Simulation summary

rutile FeF2 (space group P42/mnm) was studied in r2SCAN (remark: without LO-TO splitting), where its highest optical phonon frequency at Γ equals 508 1/cm. In the lab, it shows a highest zone-centre phonon of 494 cm⁻¹ (Raman). Within MACE-MPA-0+D3(BJ) (machine-learned potential), Al4PAsSb2 (space group Cm) (+2% biaxial strain in the (100) plane, other dimensions held) (remark: without LO-TO splitting) is found to have a highest optical phonon frequency at Γ of 393 1/cm. rocksalt TaC (space group Fm-3m) was studied in r2SCAN (remark: without LO-TO splitting), where its highest optical phonon frequency at Γ equals 534 1/cm. In2CuSn (space group P2_1/m) was studied in PET-MAD-S 1.6 (machine-learned potential) (remark: without LO-TO splitting), where its highest optical phonon frequency at Γ equals 182 1/cm. Within SevenNet-0 (machine-learned potential), La4CuGaO8 (space group C2/m) (remark: without LO-TO splitting) is found to have a highest optical phonon frequency at Γ of 605 1/cm. Within SevenNet-0 (machine-learned potential), Ce2NbVO8 (space group I-4) (remark: without LO-TO splitting) is found to have a highest optical phonon frequency at Γ of 736 1/cm. hexagonal Na3Sb (-2.4% biaxial strain in the (11-20) plane) was studied in SevenNet-l3i5 (machine-learned potential) (remark: without LO-TO splitting), where its highest optical phonon frequency at Γ equals 201 1/cm. theta-TaN (+1% biaxial strain in the (0001) plane) was studied in PBE (remark: without LO-TO splitting), where its highest optical phonon frequency at Γ equals 519 1/cm. HfN (space group P6_3/mmc) (+1.2% uniaxial strain along [0001]) was studied in MACE-MPA-0 (machine-learned potential) (remark: without LO-TO splitting), where its highest optical phonon frequency at Γ equals 558 1/cm. WTiO4 (space group Cmmm) was studied in CHGNet 0.3.0 (machine-learned potential) (remark: doubtful: it relaxed to a cell whose proportions differ from the given one's by over 8%; without LO-TO splitting), where its highest optical phonon frequency at Γ equals 494 1/cm. TlBiS2 (space group R-3m) was studied in PBEsol (remark: without LO-TO splitting), where its highest optical phonon frequency at Γ equals 237 1/cm. RuCrCoSi (space group F-43m) was studied in PBEsol (remark: without LO-TO splitting), where its highest optical phonon frequency at Γ equals 306 1/cm. Within MACE-MPA-0 (machine-learned potential), ordered NiAs0.5Sb0.5 (space group P-6m2) (at 8 GPa) (remark: without LO-TO splitting) is found to have a highest optical phonon frequency at Γ of 306 1/cm. Within Stillinger-Weber (force field), ordered Cd0.5Hg0.5Se (space group P3m1) (-1.5% uniaxial strain along [1-100]) (remark: without LO-TO splitting) is found to have a highest optical phonon frequency at Γ of 251 1/cm. B2NP (space group P3m1) (-1% uniaxial strain along [1-100]) was studied in LDA (remark: without LO-TO splitting), where its highest optical phonon frequency at Γ equals 997 1/cm. Within PBEsol, AlBN2 (space group P3m1) (remark: without LO-TO splitting) is found to have a highest optical phonon frequency at Γ of 1020 1/cm. Zr3WO8 (space group P1) was studied in CHGNet 0.3.0 (machine-learned potential) (remark: without LO-TO splitting), where its highest optical phonon frequency at Γ equals 582 1/cm. zincblende ZnSe (space group F-43m) was studied in LDA (remark: without LO-TO splitting), where its highest optical phonon frequency at Γ equals 219 1/cm. When ZnSe (F-43m) is measured, the highest zone-centre phonon is 205 cm⁻¹ (zinc blende, powder, 300 K, Raman scattering). A 2D sheet of HfS2 was studied in PET-OMat-S (machine-learned potential) (remark: without LO-TO splitting), where its highest optical phonon frequency at Γ equals 314 1/cm. Within PET-OMat-S+D3(BJ) (machine-learned potential), zinc-blende GaSb (space group F-43m) (-0.75% biaxial strain in the (110) plane) (remark: without LO-TO splitting) is found to have a highest optical phonon frequency at Γ of 227 1/cm. Measurements on unstrained GaSb (zinc blende, F-43m) find a highest zone-centre phonon of 225.6 cm⁻¹ (Raman scattering). Within MACE-MPA-0 (machine-learned potential), Pb2CdFeO4 (space group Pmmm) (remark: without LO-TO splitting) is found to have a highest optical phonon frequency at Γ of 570 1/cm. Within PBE, BAl3As4 (space group P-4m2) (remark: without LO-TO splitting) is found to have a highest optical phonon frequency at Γ of 561 1/cm. TiOs (space group Pm-3m) (on the lattice of HfOs) was studied in r2SCAN (remark: without LO-TO splitting), where its highest optical phonon frequency at Γ equals 144 1/cm. Within PBEsol, cubic GaP (remark: without LO-TO splitting) is found to have a highest optical phonon frequency at Γ of 357 1/cm. Experiment gives it a highest zone-centre phonon of 367.3 cm⁻¹ (zinc blende, 300 K, Raman scattering). Rb2CdSe2O6 (space group R-3m) was studied in LDA (remark: without LO-TO splitting), where its highest optical phonon frequency at Γ equals 808 1/cm. InPbSe (space group R-3m) was studied in LDA (remark: doubtful: it relaxed to a cell whose proportions differ from the given one's by over 8%; without LO-TO splitting), where its highest optical phonon frequency at Γ equals 180 1/cm. Within PET-OMat-S (machine-learned potential), Ti2RuNiSi2 (space group P2_1/m) (remark: without LO-TO splitting) is found to have a highest optical phonon frequency at Γ of 417 1/cm. ordered PbSe0.5Te0.5 (space group R-3m) (+2% biaxial strain in the (0001) plane, other dimensions held) was studied in PET-MAD-S 1.6 (machine-learned potential) (remark: without LO-TO splitting), where its highest optical phonon frequency at Γ equals 114 1/cm. NbCoPb (space group F-43m) (+4.5% biaxial strain in the (110) plane, other dimensions held) was studied in PBEsol (remark: without LO-TO splitting), where its highest optical phonon frequency at Γ equals 207 1/cm. Sn2CGe (space group P-4m2) was studied in PBE (remark: without LO-TO splitting), where its highest optical phonon frequency at Γ equals 450 1/cm. WTe3O12 (space group Pmm2) was studied in rVV10 (remark: without LO-TO splitting), where its highest optical phonon frequency at Γ equals 948 1/cm. Within PBE, cubic Li3Bi (space group Fm-3m) (remark: without LO-TO splitting) is found to have a highest optical phonon frequency at Γ of 311 1/cm.